First-principles data

DFT (LDA) gives a Li_Hg center (site 2 of 2) in trigonal MgHg2ZnS4 (P3m1) (sublattice concentration 1/8) (remark: doubtful) a total spin moment per cell of 0.493 μB and a highest spin magnetic moment among all atomic sites of 0.059 μB.

r2SCAN+D3(BJ) gives triclinic BiSbSe2Te (P-1) a cell length a of 4.168 Å, a b lattice parameter of 7.247 Å and a c of 10.27 Å.

rVV10 gives rhombohedral ZrSe2 (R-3m) (remark: doubtful: the gap is so narrow that the bands may be inverted) an electron effective mass m* of 0.38 m_e.

DFT (r2SCAN) gives monoclinic Pb2TeO5 (C2/m) a ΔE_f of -1.13 eV/atom.

DFT-PBEsol gives a film with its surfaces parallel to the (010) planes of InAuZrTe3 (approximately 8 Å thick, indexed in the unit cell of the ordered structure) a cell length a of 3.993 Å, a b lattice parameter of 10.65 Å, a ⟨d_NN⟩ of 2.844 Å and a thickness between the outermost atoms of 6.519 Å.

PBEsol+DMFT gives Cu substituting for Ni in Rh2NiSn (Fm-3m) (1 in 8) a largest local d moment surviving at long times in the paramagnet of 0.782 μB and a largest equal-time local magnetic moment of any d shell of 1.159 μB.

DFT-PBEsol gives the (110) surface of tetragonal La2AsSe (P4/mmm) (9.1-Å-thick slab) a calculated E_g of 0.00 eV.

hybrid DFT (HSE06) predicts that monoclinic Ag2CO3 has a calculated largest gap near E_F of 1.936 eV and a calculated ε(lowest unoccupied) − ε(highest occupied) of 1.936 eV. Measurements on it find a band gap of 2.36 eV (monoclinic, powder, UV-vis diffuse reflectance).

optB88-vdW gives a neutral Ir_Ga center in cubic Ir7Ga (Fm-3m) (calculated in a cell of 32 atoms) a DOS within ~0.4 eV of E_F of 0.828 states/eV per atom.

DFT (r2SCAN) predicts that a neutral S_Sn center in tetragonal SrSnS2F (P4/nmm) (calculated in a cell of 40 atoms) has a largest displacement magnitude among host-lattice atoms of 0.216 Å.

hybrid DFT (HSE06) predicts that a neutral Ge_Ga center in cubic PtGaGe (F-43m) (calculated in a cell of 24 atoms) has a DOS within ~0.4 eV of E_F of 0.249 states/eV per atom.

vdW-DF-C09 gives the (101) surface of tetragonal Ti2Ru3Ga (P4/mmm) (11.5-Å-thick slab) (remark: doubtful: it includes the strain energy of another functional's geometry) a γ_surf of 3.26 J m⁻².

r2SCAN-L predicts that an Au_Ni center in hcp Ni (sublattice concentration 1/36) has a DOS within ~0.4 eV of E_F of 1.536 states/eV per atom, a spin polarisation in the vicinity of the Fermi level of -74.53 % and a highest spin magnetic moment among all atomic sites of 0.683 μB.

PET-MAD-S 1.6 (machine-learned potential) gives rhombohedral MgZn4S4Te (R3m) (remark: without LO-TO splitting) a highest-frequency Γ mode without LO–TO splitting of 385 1/cm.

DFT (r2SCAN) predicts that RhCu (P4/nmm) has a DOS within ~0.4 eV of E_F of 0.954 states/eV per atom.

DFT (r2SCAN) gives the (001) surface of NbSi (P213) (5.0 Å film) a γ_surf of 1.93 J m⁻².

HSE06+D3(BJ) gives a neutral V_Ta center (4-fold site) in monoclinic TaMoS3Te (Pm) (calculated in a cell of 24 atoms) a DOS within ~0.4 eV of E_F of 0.170 states/eV per atom.

hybrid DFT (HSE06) predicts that the (11-20) surface of trigonal PdNiAuIn2 (P3m1) (4.4-Å-thick slab) (remark: doubtful: it includes the strain energy of another functional's geometry) has a γ_surf of 0.90 J m⁻².

hybrid DFT (HSE06) gives a Sn_As center (next to 3 Hf and 3 Ta) in trigonal HfTa3C2As2 (P3m1) (sublattice concentration 1/8) an energy of substitution of 2.07 eV.

DFT (LDA) gives a Zn_Li center (site 2 of 3) in rhombohedral Li7TaO6 (R3) (sublattice concentration 1/14) a total spin moment per cell of 1 μB and a highest spin magnetic moment among all atomic sites of 0.288 μB.

DFT (LDA) gives the (101) surface of Au8Al (I4/mmm) (7.2 Å film) (remark: doubtful: it includes the strain energy of another functional's geometry) a γ_surf of 1.60 J m⁻².

DFT (r2SCAN) predicts that a neutral V_Ru center (site 2 of 2) in tetragonal Nb5Ru3 (P4/mmm) (calculated in a cell of 32 atoms) has an average outward movement of the atoms coordinating the defect site of -0.073 Å and a largest displacement magnitude among host-lattice atoms of 0.081 Å.

hybrid DFT (HSE06) gives a neutral V_Ga center (4-fold site) in orthorhombic Sr2Pt4Ga3Bi (C222) (calculated in a cell of 30 atoms) a DOS within ~0.4 eV of E_F of 0.393 states/eV per atom.

SevenNet-l3i5 (machine-learned potential) predicts that a neutral V_Mg center (site 3 of 3) in orthorhombic Li4Mg2SiGe (Cmm2) (32-atom cell, chemical potentials of the pure elements) has an E_form of -0.26 eV.

rMS-RPBEl predicts that a Sn_S center (site 1 of 2) in orthorhombic Sc2S3 (Fddd) (sublattice concentration 1/24) has a total spin moment per cell of 1.999 μB and a highest spin magnetic moment among all atomic sites of 0.532 μB.

DFT-PBEsol predicts that tetragonal CaPb (P4/mmm) has a DOS within ~0.2 eV of E_F of 0.381 states/eV per atom.

DFT (r2SCAN) predicts that a neutral V_Ir center in tetragonal Ba2Ir2SnSi (P4mm) (calculated in a cell of 24 atoms) has a DOS within ~0.4 eV of E_F of 0.562 states/eV per atom.

PET-OMat-S+D3(BJ) (machine-learned potential) gives monoclinic WMoS2Te2 (Pm) a ΔE_f of -0.53 eV/atom.

r2SCAN+SOC gives Ag substituting for Zn (site 2 of 3) in Ca5Zn3 (Fmmm) (1 in 12) (remark: doubtful: it includes the strain energy of another functional's geometry) an energy of substitution of -0.16 eV.

DFT (r2SCAN) gives rhombohedral Fr3Ag3Sb2 (R-3m) a ΔE_f of -0.39 eV/atom.

r2SCAN+D3(BJ) gives YLuLa6O2 (Pmma) an average volume per atom of 27.2 Å³ per atom.

r2SCAN+SOC predicts that a Cd_Al center (next to 3 Al, 2 Ni and 3 Pt) in trigonal PtNi3Cu2Al4 (P3m1) (sublattice concentration 1/16) has a DOS within ~0.4 eV of E_F of 0.473 states/eV per atom.